Simulation summary

compound  symmetry  system  measured  functional  remark  result
W₄CoAg  No. 166  -  -  PBEsol  -  formation energy 0.80 eV/atom
In₂Ga₂SeTe₃  No. 25  -  -  PBEsol  -  maximum first-shell bond length around gallium 2.996 angstrom
L12 Pt₃Ga  -  [001] axis strained uniaxially by +1.5%  unstrained Pt3Ga (P4/mbm): volume = 14.76 Å³/atom (diffraction)  MACE-MPA-0 (machine-learned potential)  -  V/N 15.4 Å³/atom
GeSiO4  C2221  +3% biaxial strain in the (001) plane  -  PBEsol  -  maximum first-shell bond length around germanium 1.746 angstrom; εzz (z normal to the (001) plane) -0.267 %
Sc₂Bi₂AsCl  No. 156  -  -  r²SCAN+D3(BJ)  -  crystal density 6.537 g/cm3; average nearest-neighbour interatomic distance 2.871 angstrom; unit cell dimension a 3.744 angstrom; unit-cell parameter c 25.87 angstrom; average distance from the Sc site to its first coordination shell 3.082 angstrom
corundum-type In₂O₃  -  ε_biax = -2.4% in the (0001) plane  unstrained In2O3 (R-3c): volume = 12.61 Å³/atom (diffraction)  PET-MAD-S 1.6 (machine-learned potential)  -  V/N 12.4 Å³/atom
ZrMoN₂  No. 164  -  -  MACE-MPA-0 (machine-learned potential)  -  elastic stiffness constant C44 124.0 GPa
Al5GaP6  P31m  +1.6% biaxial strain in the (0001) plane  -  GFN1-xTB (tight binding)  -  V/N 22.1 Å³/atom
zeta′-Ag₂Ga  -  under 6 GPa  -  LDA  -  V/N 15.2 Å³/atom
Zn3Bi2S2Cl8  C2/m  -1% biaxial strain in the (001) plane  -  MACE-MPA-0+D3(BJ) (machine-learned potential)  -  V/N 23.4 Å³/atom
Ag₂PdSn  No. 6  ε_biax = -2% in the (001) plane  -  PBE  -  V/N 18.0 Å³/atom
Ta₃VO₁₀  No. 6  -  -  SCAN  -  calculated band-gap energy 1.65 eV
InScY₄N₆  No. 187  -  -  MACE-MPA-0 (machine-learned potential)  -  wavenumber of the lowest-lying optical phonon at the Brillouin zone centre (negative if imaginary) 86.61 1/cm
TaSi₃C₂Ge₂  No. 156  -  -  SCAN  doubtful: it includes the strain energy of another functional's geometry  formation energy 0.16 eV/atom
Sr₄RuIrO₈  No. 12  -  -  PBEsol  -  unit cell dimension a 13.21 angstrom; lattice constant b 3.877 angstrom; unit-cell parameter c 7.747 angstrom; crystal density 6.758 g/cm3; average nearest-neighbour interatomic distance 2.104 angstrom; β angle of the conventional unit cell 107.1 degrees
ordered W₀.₅Mo₀.₅Se₂  -  two-dimensional crystal, +1% equibiaxial in-plane strain  -  PW91  -  electron affinity 3.93 eV
GaAlO₃  No. 161  ε_biax = +0.75% in the (101̄0) plane  GaAlO3 (alloy, R-3c): band gap = 6.45 eV (film, XPS energy-loss onset)  PBE0@PBE  -  calculated band-gap energy 6.32 eV
ordered K₀.₅Na₀.₅I  No. 166  +3% biaxial strain in (0001), no Poisson relaxation  -  RPBE  -  strain energy 5.111 meV atom⁻¹; mean biaxial stress (tension positive) 0.604 GPa
1T-SnSSe  -  ε_biax = +1% in the (0001) plane  -  PBE+D3(BJ)  -  mh* (harmonic average over directions) 0.642 mₑ; strain energy 1.882 meV atom⁻¹; mean biaxial stress (tension positive) 1.226 GPa
2H-Si  -  -  highest zone-centre phonon = 516 cm⁻¹ (4-layer polytype, powder, Raman at room temperature)  r²SCAN  without LO-TO splitting  highest optical phonon frequency at Γ 514 1/cm
Li₂H₂SbCl  No. 6  under 5 GPa  -  PBE  -  maximum first-shell bond length around antimony 1.731 angstrom; volumetric change -24.70 %
BiIn3O6  R3  +2.4% biaxial strain in the (11-20) plane  -  MACE-MPA-0 (machine-learned potential)  -  strain energy 8.561 meV atom⁻¹; mean biaxial stress (tension positive) 3.958 GPa
Sc3NTe3  P-62m  -  -  r²SCAN  doubtful: it includes the strain energy of another functional's geometry  formation energy -1.38 eV/atom
ZnCdBi4O12  Pm  -0.8% biaxial strain in the (100) plane  -  PBE  -  maximum first-shell bond length around zinc 2.270 angstrom; εzz (z normal to the (100) plane) 0.651 %